Simulation summary

Be4Se3O (P-43m) / r²SCAN / mean κ_lat (T = 300 K) 32.58 W/mK / isotropic average of the lattice thermal conductivity tensor at 300 K in the absence of isotopic disorder 35.96 W/mK
TeO3 (R-3c), at 2 GPa / PET-OMat-S+D3(BJ) (machine-learned potential) / mean κ_lat (T = 300 K) 52.97 W/mK / κL (⊥ c, 300 K) 45.58 W/mK / κph ∥ c at 300 K 67.77 W/mK / isotropic average of the lattice thermal conductivity tensor at 300 K in the absence of isotopic disorder 54.90 W/mK
CdZnSSe (Pmm2) / PET-MAD-S 1.6 (machine-learned potential) / mean κ_lat (T = 300 K) 9.170 W/mK / isotropic average of the lattice thermal conductivity tensor at 300 K in the absence of isotopic disorder 9.432 W/mK
TiSnO4 (I-4m2), SL with (m, n) = (1, 1) / r²SCAN (remark: doubtful: two programs disagree under PBEsol) / mean κ_lat (T = 300 K) 11.17 W/mK / κL (⊥ c, 300 K) 13.65 W/mK / κph ∥ c at 300 K 6.200 W/mK / isotropic average of the lattice thermal conductivity tensor at 300 K in the absence of isotopic disorder 11.26 W/mK
TiSiO4 (Cmmm), under 10 GPa pressure / PET-OMAD-S (machine-learned potential) / mean κ_lat (T = 300 K) 36.32 W/mK / isotropic average of the lattice thermal conductivity tensor at 300 K in the absence of isotopic disorder 36.77 W/mK
wurtzite ZnSe, (11-20) in-plane biaxial strain of +2% / PET-OMat-S (machine-learned potential) / mean κ_lat (T = 300 K) 10.97 W/mK / κL (⊥ c, 300 K) 11.13 W/mK / κph ∥ c at 300 K 10.65 W/mK / isotropic average of the lattice thermal conductivity tensor at 300 K in the absence of isotopic disorder 11.56 W/mK; vs expt.: unstrained ZnSe (F-43m): thermal conductivity 18 W/(m K) (polycrystal, CVD), thermal conductivity 19 W/(m K) (300 K, lattice part); unstrained ZnSe (cubic, F-43m): thermal conductivity 18 W/(m K) (single crystal)
ZnCdSe2 (P3m1), SL with (m, n) = (3, 3) / r²SCAN / mean κ_lat (T = 300 K) 4.523 W/mK / κL (⊥ c, 300 K) 5.091 W/mK / κph ∥ c at 300 K 3.386 W/mK / isotropic average of the lattice thermal conductivity tensor at 300 K in the absence of isotopic disorder 4.639 W/mK
MgZn2O3 (P3m1), (0001) in-plane biaxial strain of +1% / r²SCAN / mean κ_lat (T = 300 K) 36.58 W/mK / κL (⊥ c, 300 K) 40.52 W/mK / κph ∥ c at 300 K 28.71 W/mK / isotropic average of the lattice thermal conductivity tensor at 300 K in the absence of isotopic disorder 39.35 W/mK
GaAl2P2As (P3m1), under 0.5 GPa pressure / PET-OMat-S (machine-learned potential) / mean κ_lat (T = 300 K) 38.23 W/mK / κL (⊥ c, 300 K) 41.87 W/mK / κph ∥ c at 300 K 30.94 W/mK / isotropic average of the lattice thermal conductivity tensor at 300 K in the absence of isotopic disorder 38.77 W/mK
half-Heusler ScPtSb / PET-OMat-S (machine-learned potential) / mean κ_lat (T = 300 K) 10.99 W/mK / isotropic average of the lattice thermal conductivity tensor at 300 K in the absence of isotopic disorder 11.06 W/mK
zincblende BeTe / r²SCAN / mean κ_lat (T = 300 K) 78.50 W/mK / isotropic average of the lattice thermal conductivity tensor at 300 K in the absence of isotopic disorder 157.8 W/mK
ZnGeO3 (C2/m) / PET-OMat-S (machine-learned potential) / mean κ_lat (T = 300 K) 6.448 W/mK / isotropic average of the lattice thermal conductivity tensor at 300 K in the absence of isotopic disorder 6.521 W/mK
AlGaSb2 (R3m), SL with (m, n) = (2, 2) / PBEsol / mean κ_lat (T = 300 K) 27.84 W/mK / κL (⊥ c, 300 K) 29.53 W/mK / κph ∥ c at 300 K 24.47 W/mK / isotropic average of the lattice thermal conductivity tensor at 300 K in the absence of isotopic disorder 28.34 W/mK
3R-WS2 (R3m), at 0.5 GPa / PET-OMat-S+D3(BJ) (machine-learned potential) / mean κ_lat (T = 300 K) 126.6 W/mK / κL (⊥ c, 300 K) 188.3 W/mK / κph ∥ c at 300 K 3.092 W/mK / isotropic average of the lattice thermal conductivity tensor at 300 K in the absence of isotopic disorder 173.9 W/mK; vs expt.: WS2 (P63/mmc) at ambient pressure: thermal conductivity 53 W/(m K) (bilayer), thermal conductivity 124 W/(m K) (in the basal plane, 295 K), thermal conductivity 2.9 W/(m K) (along c, 295 K, frequency-domain thermoreflectance)
MgZnS2 (P3m1), uniaxially strained by +3% along [1-100] / PET-MAD-S 1.6 (machine-learned potential) / mean κ_lat (T = 300 K) 16.61 W/mK / κL (⊥ c, 300 K) 17.99 W/mK / κph ∥ c at 300 K 13.84 W/mK / isotropic average of the lattice thermal conductivity tensor at 300 K in the absence of isotopic disorder 17.37 W/mK
chalcostibite CuSbS2 (Pnma) / PET-OMat-S (machine-learned potential) / mean κ_lat (T = 300 K) 2.466 W/mK / isotropic average of the lattice thermal conductivity tensor at 300 K in the absence of isotopic disorder 2.473 W/mK; vs expt.: thermal conductivity 1.5 W/(m K) (300 K)